Formula & Symmetry & Case & Functional & Remark & Result & expt. \\
\hline
TiNbO4 & I-4m2 & - & PBEsol & doubtful & electronic density of states near the Fermi level (within about 0.4 eV) 0.521 states/eV per atom; spin polarization around the Fermi energy 49.48 % & - \\
alpha-cristobalite SiO2 & P41212 & - & PET-OMat-S (machine-learned potential) & - & V/N 15.3 Å³ per atom & volume = 14.36 Å³/atom (301 K, diffraction) \\
HfGa2 & I41/amd & - & PBEsol & - & electronic density of states near the Fermi level (within about 0.4 eV) 0.309 states/eV per atom & - \\
Si$_{4}$TaTi & No. 38 & (010)-oriented surface, 3.5-Å-thick slab & PBE & - & electronic density of states near the Fermi level (within about 0.2 eV) 0.961 states/eV per atom & - \\
LiBGeO4 & I-4 & (100) surface, 9.1 Å film & PBE & - & calculated lowest direct band-gap energy E$_{dir}$ 3.373 eV & - \\
orthorhombic zinc silicon nitride & - & (100)-oriented surface, 10.5-Å-thick slab & HSE06@PBE & - & conduction band minimum below the vacuum level 3.07 eV & - \\
HfZr2TiN4 & R3m & neutral Zr vacancy (site 2 of 2), 32-atom cell & PBEsol & - & electronic density of states near the Fermi level (within about 0.4 eV) 0.300 states/eV per atom & - \\
Co$_{2}$NbSb$_{2}$Sc & No. 160 & Ti$_\text{Sc}$, site fraction 1/4 & LDA & - & lattice parameter along the a axis 4.155 angstrom; lattice constant c 20.33 angstrom; mean dopant-site bond length (CN = 10) 2.756 angstrom; change in average atomic volume -1.006 % & - \\